Calculated properties

When full-Heusler Ba$_{2}$AuSb is calculated with r2SCAN+rVV10, the average volume per atom is 34.4 Å^3/atom.
When ordered Ba$_{0.5}$Sr$_{0.5}$Br$_{2}$ [P2$_{1}$/m, No. 11] is calculated with DFT-r2SCAN, the average volume per atom is 32.8 Å^3/atom.
We ran DFT-r2SCAN on LaCoHf$_{2}$N$_{4}$ [P2/c, No. 13] and found that its average volume per atom is 13.1 Å^3/atom.
When MgGaAlO$_{4}$ [P4$_{1}$22, No. 91] is calculated with DFT-r2SCAN, the average volume per atom is 9.9 Å^3/atom.
When MgC [R-3m, No. 166] is calculated with r2SCAN+rVV10, the average volume per atom is 15.6 Å^3/atom.
When SnVF$_{4}$ [P2$_{1}$/c, No. 14] is calculated with r2SCAN+U+rVV10, the average volume per atom is 14.3 Å^3/atom.
We ran r2SCAN+rVV10 on AgSbTe [Pnma] and found that its average volume per atom is 32.6 Å^3/atom.
When In$_{2}$B [Cmcm, No. 63] is calculated with DFT-r2SCAN, the average volume per atom is 20.3 Å^3/atom.
We ran r2SCAN+rVV10 on CuSnP [Pnma, No. 62] and found that its average volume per atom is 20.2 Å^3/atom.
We ran DFT-r2SCAN on LaF$_{2}$ [I4/mmm, No. 139] and found that its average volume per atom is 16.8 Å^3/atom.
When CNCl [Pmmn] is calculated with r2SCAN+rVV10, the average volume per atom is 19.1 Å^3/atom. In experiments on it, the volume is 21.63 Å³/atom (diffraction).
When MgMn7O12 [Pa-3] is calculated with r2SCAN+U, the average volume per atom is 10.4 Å^3/atom.
We ran r2SCAN+U on CaMnAl2O6 [C2] and found that its average volume per atom is 11.4 Å^3/atom.
When Au$_{2}$RuSe$_{3}$ [P2$_{1}$, No. 4] is calculated with r2SCAN+rVV10, the average volume per atom is 20.7 Å^3/atom.
When SrCoSb2S5 [P21/m] is calculated with DFT-r2SCAN, the average volume per atom is 24.8 Å^3/atom.
When AgFeSeO$_{4}$ [Imma, No. 74] is calculated with r2SCAN+U+rVV10, the average volume per atom is 12.6 Å^3/atom.
We ran r2SCAN+rVV10 on Sc$_{2}$GeSe$_{5}$ [C2/m, No. 12] and found that its average volume per atom is 24.8 Å^3/atom.
When BaZr$_{4}$Si$_{2}$ [Aea2, No. 41] is calculated with DFT-r2SCAN, the average volume per atom is 26.6 Å^3/atom.
We ran r2SCAN+rVV10 on Sb$_{2}$SiSe$_{5}$ [P2$_{1}$/c, No. 14] and found that its average volume per atom is 27.6 Å^3/atom.
When VMo$_{2}$Cr [P4/nmm, No. 129] is calculated with DFT-r2SCAN, the average volume per atom is 14.2 Å^3/atom.
When CaLaCo$_{2}$N$_{2}$ [P-4m2, No. 115] is calculated with DFT-r2SCAN, the average volume per atom is 15.6 Å^3/atom.
When NaAgNb$_{4}$Br$_{4}$F$_{24}$ [P-1, No. 2] is calculated with rev-vdW-DF2, the average volume per atom is 17.6 Å^3/atom.
When NiCuAuSe [I4/mmm] is calculated with r2SCAN+rVV10, the average volume per atom is 15.8 Å^3/atom.
When MgAuInS$_{2}$ [P2$_{1}$/m, No. 11] is calculated with r2SCAN+rVV10, the average volume per atom is 21.0 Å^3/atom.